In the lab, CoSb3 (Im-3) shows a highest zone-centre phonon of 275 cm⁻¹ (skutterudite, infrared-active Fu mode, far-infrared reflection). We ran HSE06+D3 on CoSb3 skutterudite (remark: without LO-TO splitting) and found that its top zone-centre optical mode is 307 cm⁻¹.

In the lab, SiSe2 (Ibam) shows a = 5.998, b = 9.669, c = 5.851 Å (diffraction, on the paper's own axes). We ran r2SCAN on orthorhombic SiSe2 and found that its a-axis lattice constant is 6.237 Å, its b is 10.008 Å and its lattice constant c is 5.878 Å.

When rock-salt YbSe (space group Fm-3m, No. 225) is calculated with r2SCAN, the isotropic shear modulus is 43.9 GPa, the Young's modulus (isotropic average) is 104 GPa, the Poisson coefficient ν in the isotropic approximation is 0.190, the C11 is 147 GPa, the C12 is 10.7 GPa and the C13 is 10.7 GPa.

Measurements on ZnSnP2 (I-42d) find a = 5.652, c = 11.305 Å (chalcopyrite, 298 K). When chalcopyrite-type ZnSnP2 is calculated with vdW-DF-cx, the a-axis lattice constant is 5.637 Å and the lattice constant c is 11.314 Å.

When UAl3 (space group Pm-3m) is calculated with rev-vdW-DF2 (remark: in its own antiferromagnetic order), the total magnetic moment per atom is 0.00 Bohr magnetons per atom.

We ran B3LYP on rock-salt VN (space group Fm-3m) and found that its V spin moment is 1.35 Bohr magnetons.

We ran r²SCAN0 on Co2Al5 intermetallic (space group P6_3/mmc, No. 194) and found that its Co spin moment is 0.54 Bohr magnetons.

Experimentally, Ir (Fm-3m) has a = 3.823 Å (fcc). When Ir is calculated with HSEsol, the a-axis lattice constant is 3.802 Å.